First-principles data

α-GeTe (R3m) (at 1 GPa) was studied in DFT-PBEsol, where its G$_H$ equals 37.08 GPa, its Hill Young's modulus E$_H$ equals 89.16 GPa, its elastic stiffness constant C$_{11}$ equals 114.8 GPa, its elastic stiffness constant C$_{12}$ equals 20.77 GPa and its elastic stiffness constant C$_{13}$ equals 30.76 GPa. Experiment gives GeTe (R3m) at ambient pressure a shear modulus of 23.4 GPa (ultrasonic pulse-echo time of flight) and a Young's modulus of 50.9 GPa (resonant ultrasound spectroscopy at room temperature).
A15 V3Si (Pm-3n) was studied in DFT-PBE, where its density of states within about 0.2 eV of the Fermi energy equals 1.529 states/eV per atom.
CaSe (Fm-3m) (lattice fixed to that of PbSe) was studied in HSE06@PBE, where its computed direct gap E$_g$,dir equals 3.788 eV. As measured, unstrained CaSe (NaCl structure, Fm-3m) has a smallest direct gap of 4.9 eV (2 K, at X).
hcp Y (P6$_3$/mmc) was studied in BLYP, where its density of states within about 0.2 eV of the Fermi energy equals 1.979 states/eV per atom, its average band velocity magnitude at E$_F$ equals 2.585 10⁵ m/s, its isotropically averaged Drude plasma energy equals 4.203 eV, its ab-plane unscreened plasma frequency equals 3.551 eV, its ω$_p$ ∥ c equals 5.270 eV and its mean ρ$_0$ × λ over crystal directions equals 9.503 10⁻¹⁶ Ω m².
GaBAs2 (P-4m2) (+2.4% biaxial strain in the (001) plane) was studied in DFT-PBEsol, where its atomic volume equals 18 Å^3/atom.
Al2NP (R-3m) was studied in DFT-PBEsol, where its computed energy band gap equals 0.0 eV.
Within DFT (LDA), beta-SiC (+2% [110] uniaxial strain) is found to have a computed direct gap E$_g$,dir of 4.422 eV. In the lab, unstrained SiC (cubic, F-43m) shows a smallest direct gap of 6.0 eV (300 K).
Na$_2$LiY$_3$S$_6$ (C2/m) was studied in PET-OMAD-S (machine-learned potential), where its compression modulus equals 47 GPa.
hexagonal NbB$_2$ was studied in DFT-r2SCAN, where its θ$_D$^el equals 871.9 K. In the lab, it shows a Debye temperature of 701 K.
antifluorite Na2Se (Fm-3m) (+3% uniaxial strain along [001], other dimensions held) was studied in PET-OMAD-S (machine-learned potential), where its strain-induced change in total energy equals 2.988 meV atom⁻¹ and its uniaxial stress (tension positive) equals 1.235 GPa.
Within DFT-PBEsol, PtCu$_3$ (P-6m2) (remark: doubtful) is found to have a room-temperature resistivity of 3 uOhm cm. Experiment gives PtCu3 (disordered fcc (A1), Fm-3m) a resistivity of 1.8 μΩ cm (298 K, phonon part only, residual resistivity subtracted).
WTaNb$_2$C$_4$ (P4/mmm) was studied in DFT-PBEsol, where its minimum optical phonon frequency ω$_{min}$ at the Γ point (imaginary modes negative) equals 123.4 1/cm.
Sn3Ge5 (P-43m) was studied in DFT-PBEsol, where its E$_f$ equals 0.0 eV per atom.
NiAs-type PtSn (P6$_3$/mmc) was studied in DFT (LDA), where its atomic volume equals 20 Å^3/atom. In the lab, it shows a volume of 19.81 Å³/atom (diffraction).
InGaAsP$_3$ (P3m1) was studied in DFT-r2SCAN, where its density of states within about 0.2 eV of the Fermi energy equals 0.124 states/eV per atom.
Within HSEsol, rock-salt NaBr (Fm-3m) is found to have a computed direct gap E$_g$,dir of 5.298 eV. Measurements on it find a band gap of 7.5 eV (NaCl structure).
AlB$_2$N$_3$ (I-4m2) ((100) in-plane biaxial strain of -0.5%) was studied in DFT-PBEsol, where its minimum optical phonon frequency ω$_{min}$ at the Γ point (imaginary modes negative) equals 330.6 1/cm, its orientation-averaged phonon thermal conductivity at 300 K equals 197.4 W/m-K, its κ$_L$ perpendicular to c at 300 K equals 228.2 W/m-K and its average κ$_L$ at 300 K (isotopically pure) equals 210.9 W/m-K.
Within DFT-PBEsol, Cu$_2$Sb (P4/nmm) is found to have an atomic volume of 16 Å^3/atom. As measured, it has a volume of 16.28 Å³/atom (diffraction).
Within DFT-PBEsol, VTa$_3$N$_4$ (P-6m2) is found to have a minimum optical phonon frequency ω$_{min}$ at the Γ point (imaginary modes negative) of 106.6 1/cm.
zinc-blende AlAs (F-43m) (-2.4% biaxial strain in the (110) plane) was studied in DFT-r2SCAN, where its orientationally averaged effective hole mass (harmonic average) equals 0.277 m_0, its strain-induced change in total energy equals 13.75 meV atom⁻¹ and its average in-plane stress (tensile positive) equals -4.042 GPa.
Within PET-OMat-S (machine-learned potential), TaRuRhTi (P4mm) is found to have an elastic stiffness constant C$_{44}$ of 67.53 GPa, a Hill-averaged Poisson ratio of 0.352, a longitudinal wave speed c$_L$ in a polycrystal of 5.146 km s⁻¹, a transverse sound velocity v$_t$ of the polycrystalline aggregate of 2.461 km s⁻¹ and a θ$_D$^el of 331.2 K.
GaN ((11-20) in-plane biaxial strain of -1.6%) was studied in DFT-PBEsol, where its transverse sound velocity v$_t$ of the polycrystalline aggregate equals 4.135 km s⁻¹ and its θ$_D$^el equals 614.3 K. Measurements on unstrained GaN (P63mc) find a transverse speed of sound of 4.44 km/s (from the single-crystal elastic constants) and a Debye temperature of 600 K (298 K).
Hg2ZnTe3 (P3m1) was studied in DFT-r2SCAN, where its lattice constant a equals 4.538 angstrom, its cell parameter along the c axis equals 11.16 angstrom, its crystallographic density D$_x$ equals 7.090 g/cm3 and its average distance from each atom to its closest neighbor equals 2.747 angstrom.
ZnPt (P-6m2) was studied in DFT-r2SCAN, where its minimum optical phonon frequency ω$_{min}$ at the Γ point (imaginary modes negative) equals 121.6 1/cm, its basal-plane resistivity due to electron-phonon scattering at 300 K equals 6.802 uOhm cm, its c-axis resistivity due to electron-phonon scattering at 300 K equals 4.528 uOhm cm, its λ$_e$-ph equals 0.330 and its electron mean free path λ (300 K) equals 15.13 nm.
zinc-blende GaP (F-43m) was studied in DFT-PBEsol, where its crystallographic density D$_x$ equals 4.161 g/cm3, its average distance from each atom to its closest neighbor equals 2.354 angstrom, its lattice constant a equals 5.437 angstrom and its mean Ga-site bond distance (CN = 4) equals 2.354 angstrom. In experiments on it, the density is 4.13 g/cm³ (theoretical density) and a = 5.45 Å (zincblende, 300 K).
Within DFT (LDA), HfTaN$_2$ (P-6m2) (lattice fixed to that of HfMoN$_2$) is found to have a computed energy band gap of 0.0 eV.
MgCN$_2$ (C2/m) was studied in DFT-PBEsol, where its G$_H$ equals 25.84 GPa, its Hill Young's modulus E$_H$ equals 71.59 GPa, its ω$_{max}$(Γ) of the simulation cell equals 2146 1/cm, its Hill-averaged Poisson ratio equals 0.385, its longitudinal wave speed c$_L$ in a polycrystal equals 7.485 km s⁻¹ and its transverse sound velocity v$_t$ of the polycrystalline aggregate equals 3.236 km s⁻¹.
Cu (Fm-3m) was studied in DFT-r2SCAN, where its atomic volume equals 11 Å^3/atom. When it is measured, the volume is 11.81 Å³/atom (diffraction).
Ti$_2$CN (P4/mmm) was studied in DFT-PBEsol, where its atomic volume equals 10 Å^3/atom.
delafossite ScCuO$_2$ (R-3m) was studied in DFT-PBEsol (remark: doubtful), where its orientation-averaged phonon thermal conductivity at 300 K equals 15.05 W/m-K, its lattice thermal conductivity κ$_L$ along c at 300 K equals 16.25 W/m-K and its average κ$_L$ at 300 K (isotopically pure) equals 15.24 W/m-K.
RuAgCu$_2$ (I-4m2) was studied in DFT-PBEsol (remark: without LO-TO splitting), where its highest-frequency Γ mode without LO–TO splitting equals 241 1/cm.
Within DFT-PBEsol, AlB2-type ZrB$_2$ is found to have an elastic stiffness constant C$_{33}$ of 450.2 GPa, an elastic stiffness constant C$_{44}$ of 262.9 GPa, a Hill-averaged Poisson ratio of 0.136, a longitudinal wave speed c$_L$ in a polycrystal of 9.601 km s⁻¹, a transverse sound velocity v$_t$ of the polycrystalline aggregate of 6.234 km s⁻¹ and a θ$_D$^el of 942.4 K. As measured, it has a C33 of 436.1 GPa (single crystal, 300 K), a C44 of 247.5 GPa (single crystal, 300 K), a Poisson's ratio of 0.11 (polycrystal) and a Debye temperature of 585 K.